Simulation summary

| Compound | Space group | Case | Method | Remark | Result | measured |
|---|---|---|---|---|---|---|
| LaPbZr2 | #63 | - | DFT (PBEsol) | - | Debye temperature derived from elastic moduli 189.4 K | - |
| layered perovskite Sr2RuO4 | I4/mmm | at 10 GPa | MS1 | - | volume 13.0 Å3/atom | Sr2RuO4 (I4/mmm) at ambient pressure: volume = 13.64 Å³/atom (diffraction) |
| monoclinic benzene (C6H6) | #14 | at 0.5 GPa | DFT-LDA | - | electron band mass 1.12 m₀ | - |
| CrPt6Au | P4/mmm | spins ferromagnetic | DFT (PBEsol) | - | volume 14.9 Å3/atom | - |
| Ba4Bi2S | #139 | at 3 GPa | HSE06 hybrid DFT | - | computed E_gap 1.02 eV | - |
| As4Ga4In3Sb3 | #160 | - | AM05 | - | computed E_gap 0.00 eV | - |
| Ca2P3Pt7Sc | #119 | - | r²SCAN+SOC | - | volume 17.0 Å3/atom | - |
| F3In | #167 | (0001) biaxial strain, ε∥ = -3%, ε⊥ = 0 | r2SCAN meta-GGA | doubtful: the pseudopotential, basis or grid may have caused an error | strain energy per atom 6.232 meV per atom; mean in-plane normal stress in the tension-positive convention -1.731 GPa | - |
| Mg7S5SeTe | #160 | - | MACE-MPA-0 (machine-learned potential) | - | second-order elastic constant C44 41.36 GPa; VRH Poisson's ratio 0.246; longitudinal sound velocity vl (polycrystalline) 6.034 km/s; transverse elastic wave velocity in the polycrystal 3.503 km/s; Debye temperature derived from elastic moduli 431.5 K | - |
| Cr2Ta5V | #139 | biaxially strained by +1.5% in the (110) plane | r²SCAN+rVV10+SOC | - | density of states within about 0.2 eV of the Fermi energy 1.259 states/eV per atom | - |
| Ag2AuTe2 | #12 | biaxially strained by -1.2% in the (010) plane | DFT (PBEsol) | - | density of states within about 0.2 eV of the Fermi energy 0.296 states/eV per atom; strain energy per atom 1.709 meV per atom; mean in-plane normal stress in the tension-positive convention -1.072 GPa | - |
| LaNd2OSn | #123 | biaxially strained by -2% in the (001) plane | DFT (PBEsol) | - | εzz (z normal to the (001) plane) 1.154 % | - |